{"formula": "MoIn2O6", "sg": "P42/mnm, tetragonal", "xc": "WC", "energy of formation [eV per atom]": -1.7}
{"formula": "half-Heusler NiHfSi", "case": "at 16 GPa", "xc": "DFT-PBEsol", "remark": "without LO-TO splitting", "top optical phonon [cm⁻¹]": 354}
{"formula": "PdCo", "sg": "Pm-3m, cubic", "case": "on the lattice of CoFe", "experimental value": "unstrained PdCo (phase not stated): ordered moment = 2 μB (for Co, neutron diffraction)", "xc": "DFT-PBEsol", "density of states within about 0.2 eV of the Fermi level [states/eV per atom]": 1.447, "elastic constant C11 [GPa]": 325.8, "elastic constant C12 [GPa]": 469.5, "elastic constant C44 [GPa]": 227.9, "largest spin moment on one atom [μB]": 1.847}
{"formula": "AlAsO4", "sg": "I-4, tetragonal", "experimental value": "AlAsO4 (P3121): volume = 13.66 Å³/atom (diffraction)", "xc": "DFT-PBEsol", "volume [Å³ per atom]": 17}
{"formula": "CsCl-type ZrCu", "case": "+3% biaxial strain in the (111) plane, other dimensions held", "xc": "DFT-PBE", "density of states within about 0.2 eV of the Fermi level [states/eV per atom]": 1.504, "mean Fermi velocity [10⁵ m/s]": 2.637, "energy relative to the unstrained cell [meV/atom]": 23.70, "mean in-plane stress, positive in tension [GPa]": 6.899}
{"formula": "Zn3Ca2O5", "sg": "R3m, rhombohedral", "xc": "MACE-MPA-0 (machine-learned potential)", "remark": "without LO-TO splitting", "top optical phonon [cm⁻¹]": 544}
{"formula": "Ru4AsP", "sg": "P4mm, tetragonal", "xc": "PET-OMat-S (machine-learned potential)", "lowest optical phonon at the zone centre (negative if imaginary) [cm⁻¹]": 104.0}
{"formula": "WTaSe3Te", "sg": "P3m1, trigonal", "xc": "r²SCAN+rVV10", "volume [Å³ per atom]": 23}
{"formula": "TaCr3Si4", "sg": "R3", "xc": "DFT-r2SCAN", "density of states within about 0.2 eV of the Fermi level [states/eV per atom]": 0.808}
{"formula": "CrTa4C5", "sg": "R-3m, rhombohedral", "xc": "SevenNet-l3i5 (machine-learned potential)", "shear modulus (Hill average) [GPa]": 142.4, "Young's modulus (Hill average) [GPa]": 366.2, "elastic constant C11 [GPa]": 481.9, "elastic constant C12 [GPa]": 179.7, "elastic constant C13 [GPa]": 208.3, "elastic constant C33 [GPa]": 408.4}
{"formula": "V2CdZnO7", "sg": "C2/m, monoclinic", "case": "C2 order with 67% unlike pairs", "xc": "DFT-HSE06", "remark": "doubtful: it includes the strain energy of another functional's geometry", "energy relative to the C2 order with 100% unlike pairs [meV/atom]": -0.709}
{"formula": "Al5ScN6", "sg": "R3, rhombohedral", "case": "+2% biaxial strain in the (11-20) plane", "xc": "DFT (LDA)", "lattice constant a [Å]": 5.564, "lattice constant c [Å]": 15.08, "density [g/cm³]": 3.312, "mean distance to the nearest neighbour [Å]": 1.904, "shortest distance from N to its first shell of neighbours [Å]": 1.867, "longest distance from N to its first shell of neighbours [Å]": 2.075}